Mg4SnSi3N8 (P3m1)
functional: DFT (PBE)
elastic constant C44: 58.71 GPa
highest zone-centre vibration of the computed cell: 987.9 cm⁻¹
energy of mixing from MgSiN2 and MgSnN2 in the P3m1 structure: -3.049 meV/atom
Poisson's ratio (Hill average): 0.277
longitudinal speed of sound in a polycrystal: 8.030 km/s
transverse speed of sound in a polycrystal: 4.459 km/s

InGaScAlO6 (R3)
functional: MACE-MPA-0 (machine-learned potential)
elastic constant C44: 79.36 GPa
highest zone-centre vibration of the computed cell: 646.0 cm⁻¹
energy of mixing from InGaAl2O6 and InGaSc2O6 in the R3 structure: 25.81 meV/atom
Poisson's ratio (Hill average): 0.303
longitudinal speed of sound in a polycrystal: 7.442 km/s
transverse speed of sound in a polycrystal: 3.959 km/s

GeSi4C (P3m1)
functional: PET-OMat-S (machine-learned potential)
elastic constant C44: 56.00 GPa
Poisson's ratio (Hill average): 0.250
Vickers hardness (empirical estimate): 8.449 GPa
longitudinal speed of sound in a polycrystal: 7.297 km/s
transverse speed of sound in a polycrystal: 4.213 km/s
elastic Debye temperature: 538.5 K

Zr6FeS2 (P-62m)
functional: MACE-MPA-0 (machine-learned potential)
elastic constant C44: 75.74 GPa
highest zone-centre vibration of the computed cell: 256.9 cm⁻¹
Poisson's ratio (Hill average): 0.341
longitudinal speed of sound in a polycrystal: 5.763 km/s
transverse speed of sound in a polycrystal: 2.828 km/s
elastic Debye temperature: 358.6 K

Cd<sub>2</sub>S<sub>3</sub>TeZn<sub>2</sub> (P3m1)
functional: PET-OMAD-S+D3(BJ) (machine-learned potential)
elastic constant C44: 15.99 GPa
Poisson's ratio (Hill average): 0.366
longitudinal speed of sound in a polycrystal: 4.073 km/s
transverse speed of sound in a polycrystal: 1.872 km/s
elastic Debye temperature: 220.5 K

NiPtSi (F-43m)
functional: DFT (PBEsol)
elastic constant C44: 61.64 GPa

IrO<sub>4</sub>Ru (P-42<sub>1</sub>m)
functional: MACE-MPA-0 (machine-learned potential)
elastic constant C44: 96.07 GPa
Poisson's ratio (Hill average): 0.350

N<sub>4</sub>NbSc<sub>2</sub>Ta (P-6m2)
functional: DFT (PBE)
remark: doubtful
elastic constant C44: 184.6 GPa
Poisson's ratio (Hill average): 0.214
longitudinal speed of sound in a polycrystal: 8.068 km/s
transverse speed of sound in a polycrystal: 4.869 km/s
elastic Debye temperature: 722.9 K

C<sub>5</sub>Hf<sub>2</sub>Ta<sub>2</sub>V (R3m)
functional: MACE-MPA-0 (machine-learned potential)
elastic constant C44: 229.8 GPa
Poisson's ratio (Hill average): 0.228

Li<sub>2</sub>NbO<sub>6</sub>Ta (R-3)
functional: MACE-MPA-0 (machine-learned potential)
elastic constant C44: 105.3 GPa
Poisson's ratio (Hill average): 0.224
longitudinal speed of sound in a polycrystal: 6.816 km/s
transverse speed of sound in a polycrystal: 4.063 km/s
elastic Debye temperature: 601.6 K

Cd<sub>8</sub>SSe<sub>3</sub>Te<sub>4</sub> (P3m1)
functional: Stillinger-Weber (force field)
elastic constant C44: 23.24 GPa
highest zone-centre vibration of the computed cell: 331.7 cm⁻¹
energy of mixing from Cd2STe and Cd2SeTe in the P3m1 structure: 0.094 meV/atom
Poisson's ratio (Hill average): 0.279
longitudinal speed of sound in a polycrystal: 3.753 km/s
transverse speed of sound in a polycrystal: 2.078 km/s

GaIn<sub>4</sub>Te<sub>5</sub> (R-3m)
functional: SevenNet-0 (machine-learned potential)
elastic constant C44: 20.92 GPa

AlIn<sub>2</sub>O<sub>6</sub>Sc (R3)
functional: DFT (PBEsol)
elastic constant C44: 84.32 GPa
Poisson's ratio (Hill average): 0.295
longitudinal speed of sound in a polycrystal: 7.093 km/s
transverse speed of sound in a polycrystal: 3.823 km/s
elastic Debye temperature: 567.4 K

Ni2O3 (R-3c)
functional: SevenNet-0 (machine-learned potential)
elastic constant C44: 22.92 GPa
Poisson's ratio (Hill average): 0.400
longitudinal speed of sound in a polycrystal: 5.433 km/s
transverse speed of sound in a polycrystal: 2.219 km/s
elastic Debye temperature: 352.6 K

Cs<sub>5</sub>Sb<sub>3</sub>Sr<sub>2</sub> (I4/mmm)
functional: SevenNet-l3i5 (machine-learned potential)
elastic constant C44: 5.13 GPa
Poisson's ratio (Hill average): 0.296
longitudinal speed of sound in a polycrystal: 2.198 km/s
transverse speed of sound in a polycrystal: 1.182 km/s
elastic Debye temperature: 106.3 K

Al<sub>2</sub>InO<sub>6</sub>Sc (P-3m1)
functional: SevenNet-l3i5 (machine-learned potential)
elastic constant C44: 118.5 GPa

lonsdaleite (C) (P63/mmc)
functional: GFN1-xTB (tight binding)
elastic constant C44: 444.9 GPa
Poisson's ratio (Hill average): 0.133
longitudinal speed of sound in a polycrystal: 18.43 km/s
transverse speed of sound in a polycrystal: 11.98 km/s
elastic Debye temperature: 2206 K
experiment: C (cubic, Fd-3m): longitudinal speed of sound 18.108 km/s (298 K, quasi-isotropic), transverse speed of sound 12.31 km/s (298 K, quasi-isotropic); C (diamond, Fd-3m): Poisson's ratio 0.07 (298 K), Debye temperature 1860 K

Mg<sub>2</sub>O<sub>8</sub>Zr<sub>3</sub> (P6<sub>3</sub>mc)
functional: MACE-MPA-0 (machine-learned potential)
elastic constant C44: 29.26 GPa
Poisson's ratio (Hill average): 0.320

tantalum tetratelluride (P4/mcc)
functional: DFT (PBE)
elastic constant C44: 12.51 GPa
Poisson's ratio (Hill average): 0.247
longitudinal speed of sound in a polycrystal: 2.804 km/s
transverse speed of sound in a polycrystal: 1.625 km/s
elastic Debye temperature: 171.9 K

BrClN<sub>2</sub>Zr<sub>2</sub> (R3m)
functional: PET-OMat-S+D3(BJ) (machine-learned potential)
elastic constant C44: 7.20 GPa
Poisson's ratio (Hill average): 0.307

scandium oxide (R-3c)
functional: DFT (r2SCAN)
elastic constant C44: 92.86 GPa
Poisson's ratio (Hill average): 0.296
longitudinal speed of sound in a polycrystal: 8.872 km/s
transverse speed of sound in a polycrystal: 4.773 km/s
elastic Debye temperature: 699.3 K
experiment: Sc2O3 (Ia-3): Poisson's ratio 0.288 (polycrystal, 99.8% dense, ultrasonic pulse-echo), longitudinal speed of sound 8.803 km/s (polycrystal, 99.8% dense, ultrasonic pulse-echo), transverse speed of sound 4.8 km/s (at room temperature, by ultrasonic pulse-echo, on a polycrystal)

zinc silicon nitride (R3m)
functional: PET-OMAD-S (machine-learned potential)
elastic constant C44: 75.60 GPa
Poisson's ratio (Hill average): 0.278
longitudinal speed of sound in a polycrystal: 7.990 km/s
transverse speed of sound in a polycrystal: 4.431 km/s
elastic Debye temperature: 671.8 K

Mg₄AsBr₅ (P-62m)
functional: PET-OMAD-S+D3(BJ) (machine-learned potential)
elastic constant C44: 15.75 GPa
highest zone-centre vibration of the computed cell: 319.2 cm⁻¹
Poisson's ratio (Hill average): 0.388

Ni2As (P-62m)
functional: MACE-MPA-0 (machine-learned potential)
elastic constant C44: 8.41 GPa
highest zone-centre vibration of the computed cell: 272.8 cm⁻¹
Poisson's ratio (Hill average): 0.445
longitudinal speed of sound in a polycrystal: 4.601 km/s
transverse speed of sound in a polycrystal: 1.452 km/s
elastic Debye temperature: 211.4 K